Simulation summary

When Ti2CuAl (Cmmm) (at 6 GPa) is calculated with optB88-vdW, the volume is 14.6 Å³ per atom. When hexagonal Ni2In (#194) (P = 6 GPa) is calculated with PET-OMat-S (machine-learned potential), the volume is 13.5 Å³ per atom. Experiment gives Ni2In (P63/mmc) at ambient pressure a volume of 12.97 Å³/atom (diffraction). When Cs2LiGaI6 (P4/mmm) is calculated with DFT (PBEsol), the volume is 38.4 Å³ per atom. When WMoS2Se2 (#6) (biaxially strained by +1.5% in the (001) plane) is calculated with GFN1-xTB (tight binding), the volume is 18.6 Å³ per atom. When Pt2Ni2GeSi3 (#99) (biaxially strained by +1% in the (001) plane) is calculated with PET-OMat-S (machine-learned potential), the volume is 14.0 Å³ per atom. When WMoO6 (#25) is calculated with DFT (PBEsol), the volume is 13.9 Å³ per atom. When TaPtS4 (#10) (P = 0.5 GPa) is calculated with optB88-vdW, the volume is 20.0 Å³ per atom. We ran PBE+D3(BJ) on MgLa4HgSe8 (#82) and found that its volume is 25.7 Å³ per atom. When rhombohedral perovskite potassium niobate is calculated with DFT (PBE), the volume is 13.4 Å³ per atom. Experimentally, KNbO3 (P4mm) has a volume of 12.98 Å³/atom (diffraction). When CuAu-I ordered InGaAs2 (biaxially strained by +1.5% in the (001) plane) is calculated with r2SCAN meta-GGA, the volume is 25.9 Å³ per atom. When W3MoO12 (#107) (P = 3 GPa) is calculated with MACE-MPA-0 (machine-learned potential), the volume is 14.2 Å³ per atom. When hexagonal sodium bismuthide (#194) is calculated with DFT-LDA, the volume is 28.9 Å³ per atom. When BaSrBi4O12 (#10) is calculated with DFT (PBE), the volume is 17.5 Å³ per atom. When AuCuSn2 (#156) is calculated with DFT (PBEsol), the volume is 20.5 Å³ per atom. We ran optB86b-vdW on A15 Ta3Au (#223) and found that its volume is 17.7 Å³ per atom. Experimentally, it has a volume of 17.78 Å³/atom (diffraction). We ran r2SCAN+rVV10 on TiHfC2 (#156) and found that its volume is 13.4 Å³ per atom. When Ge3Si3N8 (#5) (biaxially strained by -2.4% in the (010) plane) is calculated with PET-OMat-S (machine-learned potential), the volume is 10.4 Å³ per atom. We ran DFT (PBEsol) on tungsten trisulfide (#221) and found that its volume is 25.0 Å³ per atom. When TaMo (Cmmm) is calculated with MACE-MPA-0 (machine-learned potential), the volume is 16.8 Å³ per atom. When Cr5P4I4 (#156) (biaxially strained by +1% in the (0001) plane) is calculated with SevenNet-l3i5 (machine-learned potential), the volume is 24.4 Å³ per atom. We ran DFT (PBEsol) on cadmium silicon arsenide (#160) (biaxially strained by +1.2% in the (0001) plane) and found that its volume is 24.9 Å³ per atom. When Sr2RuSnO6 (#87) (uniaxial strain ∥ [001]: +1%) is calculated with MACE-MPA-0 (machine-learned potential), the volume is 13.3 Å³ per atom. When Ru2PtNi (#99) is calculated with DFT (PBEsol), the volume is 13.1 Å³ per atom. When rhombohedral Sb (R-3m) (+1% uniaxial strain along [11-20]) is calculated with DFT (PBEsol), the volume is 29.9 Å³ per atom. As measured, unstrained Sb (R-3m) has a volume of 30.21 Å³/atom (299 K, diffraction). We ran DFT (PBEsol) on Sc2CaHfO6 (#148) (P = 3 GPa) and found that its volume is 12.9 Å³ per atom. When Sn2Ge3Si3 (#8) (uniaxial strain ∥ [100]: +1%) is calculated with GFN1-xTB (tight binding), the volume is 25.2 Å³ per atom. When scandium tantalate (#115) is calculated with PET-OMat-S (machine-learned potential), the volume is 10.8 Å³ per atom. When GeBi2Sb2S7 (#156) is calculated with rVV10, the volume is 25.2 Å³ per atom. When MgMnTi2O6 (#146) is calculated with PBE+U, the volume is 10.9 Å³ per atom. When delta-titanium hydride (#225) (P = 4.5 GPa) is calculated with DFT (PBE), the volume is 7.0 Å³ per atom. Measurements on TiH2 (Fm-3m) at ambient pressure find a volume of 7.42 Å³/atom (diffraction). We ran PW91 on InBN2 (#156) and found that its volume is 10.9 Å³ per atom. When CuBePI (#25) (P = 1 GPa) is calculated with r2SCAN meta-GGA, the volume is 20.3 Å³ per atom.